LiIrF₆ (space group R3̄, No. 148)
functional: r2SCAN
lattice constant c: 13.61 Å
expt.: a = 5.061, c = 13.626 Å (299 K, synchrotron powder XRD)

SrCu₂SiS₄ (space group I4̄2m, No. 121), (1 0 0) surface plane, d_slab = 9.2 Å
functional: PBEsol
computed band gap: 1.3 eV
expt.: bulk SrCu2SiS4 (trigonal): band gap 3.4 eV

Co3Cu, (11-20) film, about 7 Å thick ({110} on the underlying cubic axes)
functional: PBEsol
work function: 4.5 eV

MgNb₄O₁₀ (space group P1, No. 1), Ti-for-Nb substitution (Ti(Nb)) (site 4 of 4), 1 out of 8
functional: r2SCAN
substitution energy: -1.2 eV

IrNi (space group R3̄m, No. 166), (101̄0) surface plane, d_slab = 5.3 Å
functional: MACE-MPA-0 (machine-learned potential)
surface energy: 2.3 J/m2

SbSeCl (space group R3̄m, No. 166), nanosheet, 1-layer-thick film
functional: PBEsol+D3(BJ)
mean electron effective mass: 0.19 m_e

Sc₂S₂Se (space group Immm, No. 71), (1 0 0) surface plane, d_slab = 7.4 Å
functional: r2SCAN+SOC
remark: doubtful: it includes the strain energy of another functional's geometry
surface energy: 1.0 J/m2

InGaAlP₃ (space group Pm, No. 6), neutral vacancy on the In sublattice (V(In)) (site 1 of 2), 24-atom supercell, elemental reference states
functional: PBEsol+D3(BJ)
remark: doubtful: it includes the strain energy of another functional's geometry
formation energy: 4.2 eV